Computed values

| formula | symmetry | case | experiment | method | result |
|---|---|---|---|---|---|
| double perovskite BaNdMn2O6 | - | - | - | r²SCAN | shear modulus 109 GPa; Young's modulus (Y) 274 GPa |
| LiSn3 | No. 221 | - | - | r²SCAN | ΔHf -0.05 eV atom⁻¹ |
| Ti4Co3Ni9 | No. 194 | - | - | r²SCAN | maximum on-site magnetic moment 1.33 μ_B; saturation magnetization 0.19 T; modulus of the electron spin polarization P(EF) 50 %; energy advantage of parallel spin alignment over the best alternative arrangement 39 meV per magnetic atom |
| LiPtH2 | No. 123 | - | - | r²SCAN | density ρ 9.63 g/cc; signed distance to the hull of all other phases (positive above) 19 meV atom⁻¹; cohesive energy per atom 3.41 eV atom⁻¹; DOS(EF) 0.13 per eV per atom |
| YNb3N4 | No. 166 | - | - | r²SCAN | shear modulus 147.1 GPa; Young's modulus (Y) 375 GPa |
| lithium silicofluoride | No. 146 | - | - | HSE06 | mean atomic volume 10.3 Å^3/atom |
| Sc2PtAl3 | No. 166 | - | - | r²SCAN | ΔHf -0.88 eV atom⁻¹ |
| La4Gd2Pb2C | I4/mmm | - | - | r²SCAN+rVV10 | mean atomic volume 28.6 Å^3/atom |
| TlCrCl3 | C2/c | double counting: following, kelvin: 600 | - | PBEsol+DMFT at 600 K | proportion of states on the magnetic ions at the poorer edge of the DMFT band gap, defined as 0 if the gap is absent or set by a broad band 72 % |
| trinickel boride | No. 62 | - | volume 9.48 Å³/atom (293 K, diffraction) | PBE | mean atomic volume 9.5 Å^3/atom |
| MgZr | Pm-3m | - | - | r²SCAN | ΔHf 0.08 eV atom⁻¹ |
| Ba2LaCu2AuO7 | No. 47 | - | - | r²SCAN | mean atomic volume 14.4 Å^3/atom |